DFT results

Calculations on orthorhombic magnesium silicon nitride (Pna2_1, orthorhombic) with DFT (r2SCAN) yield a computed smallest direct gap of 5.178 eV. Experimentally, MgSiN2 (Pna21) has a smallest direct gap of 6.35 eV (film, optical transmittance).